## Ga4N3Sb (Amm2)
r2SCAN results
remark: doubtful
density of states within about 0.2 eV of the Fermi level: 0.150 states/eV per atom

## AlB3P4 (P-43m)
r2SCAN results
volume: 14 Å³ per atom

## Cr2As (P4/nmm), +2% biaxial strain in the (001) plane
LDA results
density of states within about 0.4 eV of the Fermi level: 1.094 states/eV per atom
largest spin moment on one atom: 1.088 μB
energy relative to the unstrained cell: 10.73 meV/atom
mean in-plane stress, positive in tension: 6.083 GPa
observed: unstrained Cr2As (Cu2Sb type, P4/nmm): ordered moment = 0.4 μB (for Cr, M(I) site)

## siegenite (CoNi2S4), -2.4% biaxial strain in the (001) plane
PBEsol results
volume: 14 Å³ per atom

## K2TaNbSe6 (Fm-3m), at 4 GPa
r2SCAN results
volume: 25 Å³ per atom

## B1 VC, at 3 GPa
LDA results
volume: 9 Å³ per atom
observed: VC (Fm-3m) at ambient pressure: volume = 9.14 Å³/atom (diffraction)

## NaCuS (P4/nmm), +1% biaxial strain in the (001) plane
LDA results
remark: without LO-TO splitting
highest zone-center phonon frequency: 281 cm⁻¹

## antiperovskite La3AlC, +3% biaxial strain in the (001) plane, other dimensions held
r2SCAN results
density of states within about 0.2 eV of the Fermi level: 0.583 states/eV per atom

## FeCoPt2 (Cmmm)
PBEsol results
volume: 13 Å³ per atom

## Co2NCl (P3m1)
r2SCAN results
density of states within about 0.2 eV of the Fermi level: 0.639 states/eV per atom
mean Fermi velocity: 2.547 10⁵ m/s
spin polarisation near the Fermi level: 5.22 %
largest spin moment on one atom: 1.917 μB

## Sn4S2SeTe (Pmm2)
PBE results
remark: doubtful: the gap is so narrow that the bands may be inverted
mean electron effective mass: 0.10 electron masses

## InAlSe3 (Cm)
PBE+D3(BJ) results
mean electron effective mass: 0.37 electron masses